DFT results

formula; symmetry; system; theory; remark; result; observed
CaCr2O6; C2/c; -; r²SCAN+rVV10; -; volume 11.1 Å³ per atom; -
rhombohedral K1 O3 Pd2; #166; -; DFT (PBE); -; formation energy -0.80 eV per atom; -
Ba2MgCl6; I4/mmm; -; r²SCAN+rVV10; -; net magnetic moment 0.00 μB per atom; -
tetragonal Mg6 N17 Nb4 Ti8; #88; spin polarisation off; r2SCAN meta-GGA; -; volume 10.2 Å³ per atom; -
Li2SiS3; Pna21; -; r2SCAN meta-GGA; -; "density 1.96 g/cm³; energy above competing phases -11 meV/atom; cohesive energy 3.99 eV/atom"; Li2SiS3 (equilibrium orthorhombic, Cmc21): density 1.97 g/cm³ (calculated from lattice parameters)
orthorhombic N2 O2 P1 Ta1; #63; -; r²SCAN+rVV10; -; calculated least direct gap 0.83 eV; -
hexagonal aluminium monoxycarbide; #187; -; r2SCAN meta-GGA; -; formation energy -1.36 eV per atom; -
rhombohedral C3 Ta1 U2; #166; -; DFT (PBEsol); -; energy to lift an f electron into the empty bands, in the Hubbard-I limit 2.3 eV; -
YAsSe; P4/nmm; -; r2SCAN meta-GGA; -; net magnetic moment 0.00 μB per atom; -
orthorhombic Ag1 Eu1 In1; #44; -; r2SCAN meta-GGA; -; bulk modulus 49 GPa; -
trigonal Al2 Pd2 Zn1; #164; (01-11) face; r2SCAN meta-GGA; -; surface energy 1.29 J/m²; -
monoclinic Ag1 Cl4 Cs2; #11; -; HSE06 hybrid DFT; -; volume 38.7 Å³ per atom; -
monoclinic Au2 Rb1 Se2; #12; -; HSE06 hybrid DFT; -; calculated least direct gap 2.36 eV; -
triclinic O4 Pb1 Rb3 Sc2; #1; -; r²SCAN+rVV10; -; "shear modulus 12 GPa; Young's modulus 31 GPa"; -
monoclinic Ag1 Mn3 Rb1 Se4; #3; -; r²SCAN+rVV10; -; "density 4.48 g/cm³; energy above competing phases 33 meV/atom; cohesive energy 3.70 eV/atom"; -
rhombohedral calcium hafnium oxide; #148; -; DFT (PBE); -; formation energy -3.32 eV per atom; CaHfO3 (Pnma): formation enthalpy -433 kcal/mol, or -3.755 eV/atom (298 K)
orthorhombic Pr1 Re4 Si2; #58; -; DFT (PBE); -; "density 13.40 g/cm³; energy above competing phases 24 meV/atom; states at Fermi level 0.46 per eV per atom"; -
rhombohedral Al3 Cr1 O8 Zn2; #166; -; PBEsol+DMFT at 600 K, paramagnetic; -; "largest instantaneous local moment along one axis by DMFT 3.08 μB; paramagnet's largest lasting local moment along one axis by DMFT 2.9 μB; gap of the paramagnet by DMFT 3.6 eV"; -
rhombohedral Cd3 Cu2 P10; #160; -; HSE06 hybrid DFT; -; calculated band gap 1.49 eV; -
monoclinic N5 Ti4; #12; -; r2SCAN meta-GGA; -; formation energy -1.73 eV per atom; -
α-GaPO4; P3121; -; r2SCAN meta-GGA; -; volume 12.8 Å³ per atom; volume 12.60 Å³/atom (173 K, diffraction)
tetragonal Mn1 O4 Tb1; #141; -; HSE06 hybrid DFT; 4f levels left out; "narrowing of the HSE06 gap on aligning the spins 0.66 eV; HSE06 gap with parallel spins 2.47 eV"; -
Nd4N2Se3; C2/c; -; r2SCAN meta-GGA; -; formation energy -2.01 eV per atom; -
MgPtAl; Fddd; no spin; DFT (PBE); -; "density 7.70 g/cm³; cohesive energy 4.24 eV/atom; states at Fermi level 0.37 per eV per atom"; -
Au3SeBr; R3m; -; r²SCAN+D4; -; formation energy 0.05 eV per atom; -
tetragonal Ag2 O2 Sr1; #141; -; r2SCAN meta-GGA; -; bulk modulus 75 GPa; -
monoclinic Bi1 Br1 Hg1 O2; #15; -; HSE06 hybrid DFT; -; calculated band gap 2.85 eV; -
rhombohedral As2 Sn1 Te4; #166; -; r²SCAN+rVV10; -; net magnetic moment 0.00 μB per atom; -
tetragonal Ce2 Co1 Cu3 Si4; #134; -; r2SCAN meta-GGA; -; net magnetic moment 0.00 μB per atom; -
monoclinic Fe1 Li3 O4; #13; double counting: following, kelvin: 600; PBEsol+DMFT at 600 K; -; magnetic ions' share of the states at the poorer edge of the gap by DMFT, taken as 0 if there is no gap or a wide band sets it 28 %; -
Ti2AgAl; I4/mmm; -; optB86b-vdW; -; volume 16.3 Å³ per atom; -
rhombohedral sodium manganese trichloride; #148; -; r²SCAN+rVV10; -; volume 22.7 Å³ per atom; volume 23.36 Å³/atom (diffraction)